DFT results

Formula, Space group, System, Functional, Remark, Result, experimental value
Li4Ni3Ti5O16, P2/m, (101) surface, r²SCAN+U, -, surface energy per unit area 1.1 J/m2, -
TlCrAsO₆, "C2, No. 5", temperature: 300, "Boltzmann equation in PET-OMat, on a structure that the potential relaxed and DFT didn't", without scattering by spins, "mean lattice thermal conductivity κL at 300 K (BTE, machine learning potential) 4.03 W/m-K; largest eigenvalue of the κl tensor at 300 K (MLIP + BTE) 4.45 W/m-K; phonon thermal conductivity κph in the direction where it is lowest, from the Boltzmann equation with an ML potential at 300 K 3.26 W/m-K; κL,max/κL,min at 300 K (MLIP, BTE) 1.37; Tr(κL)/3 of the isotope-pure crystal at 300 K from the phonon Boltzmann equation with an ML interatomic potential 4.03 W/m-K; κ_lat (a axis, 300 K, MLIP-BTE) 4.37 W/m-K", -
Zr₄SiC₃, "P6₃/mmc, No. 194", -, r2SCAN, -, electrical resistivity due to phonon scattering at 300 K in the direction of highest conductivity (r²SCAN plus any spin-orbit coupling correction) 28.11 μΩ cm, -
Bi₂Mg₄O₉, "P-3c1, No. 165", -, r²SCAN's bands fitted to HSE06's (with spin-orbit coupling), -, "electronic band gap used (HSE06 hybrid functional, spin-orbit effects included) 3.06 eV", -
ZnAlSbTe, "R3m, No. 160", -, HSE06+D3, -, calculated energy gap 2.2 eV, -
YPd₅Al₂, "I4/mmm, No. 139", -, r2SCAN, -, ρ 8.87 g/cm3; decomposition energy (negative if stable) -35 meV/atom; density of states at the Fermi energy 0.24 per eV per atom, -
chalcopyrite zinc silicon arsenide, -, -, r²SCAN+rVV10, -, "a-axis lattice thermal conductivity at 300 K (r2SCAN, phonon BTE) 23.60 W/m-K; lattice contribution to the thermal conductivity along b at 300 K (Boltzmann transport, r2SCAN meta-GGA) 23.60 W/m-K; κL along c at 300 K (r2SCAN-BTE) 21.20 W/m-K; phonon mean free path at 50% cumulative lattice thermal conductivity at 300 K (BTE, r2SCAN) 266.6 nm; average lattice thermal conductivity κL at 300 K without isotope scattering (Boltzmann transport equation, r2SCAN) 23.74 W/m-K; 4ph scattering rate Γ_4ph normalised by the total rate for heat-carrying modes at 300 K (BTE with r2SCAN force constants) 10.2 %", "thermal conductivity 14 W/(m K) (298 K), thermal conductivity 14 W/(m K) (300 K)"
gallium niobate (GaNbO₄), "C2/m, No. 12", -, Boltzmann equation in r²SCAN, -, "proportion of κL due to wave-like phonon tunnelling at 300 K (Boltzmann equation, r2SCAN) 5.81 %; lattice thermal conductivity anisotropy ratio κ_max/κ_min at 300 K (BTE, r2SCAN) 1.46; lattice thermal conductivity along the least conductive direction at 300 K (BTE, r2SCAN) 7.63 W/m-K; r2SCAN Boltzmann-equation mean phonon linewidth relative to frequency at 300 K 2.35 %; avg. lattice thermal conductivity (LTC) at 300 K with the r2SCAN meta-GGA 9.23 W/m-K", -
magnesium tantalate (MgTa₂O₆), "Pnma, No. 62", -, HSEsol, -, net magnetization 0.0 μB/atom, -
terbium manganite (TbMnO₃), "Pnma, No. 62", -, HSE06, 4f levels left out, calculated energy gap 2.7 eV, "smallest direct gap 1.7 eV (single crystal, 295 K, ellipsometry)"
orthorhombic perovskite neodymium scandate, -, -, r2SCAN, -, bulk modulus 174 GPa, -
Co2TiGe, Fm-3m, -, r2SCAN, -, site magnetic moment (max.) 1.20 μB; volume magnetization μ0M 0.48 T; abs((N_↑ − N_↓)/(N_↑ + N_↓)) at EF 100 %; energy gain of the FM state over the most stable alternative spin configuration 141 meV per magnetic atom, saturation moment per atom 0.485 μB (L2_1)
Hf₃SiO₈, "P-43m, No. 215", -, HSE06, -, cell volume per atom 10 Å³ per atom, -
Li₃H₂, "R-3m, No. 166", -, r²SCAN+rVV10, -, bulk modulus 27 GPa, -
TaRu₂ (012) surface, "Pnma, No. 62", -, r2SCAN, -, surface energy per unit area 2.9 J/m2, -
Mn₂CoB₂, "Cmmm, No. 65", -, r2SCAN, -, site magnetic moment (max.) 2.71 μB; volume magnetization μ0M 1.76 T; abs((N_↑ − N_↓)/(N_↑ + N_↓)) at EF 53 %; energy gain of the FM state over the most stable alternative spin configuration 52 meV per magnetic atom, -